First-principles data

CuAu-type copper indium sulfide, (110) in-plane biaxial strain of +3% by DFT (r2SCAN) => volume 22 Å^3/atom [experimental value: unstrained CuInS2 (I-42d): volume 21.22 Å³/atom (diffraction)]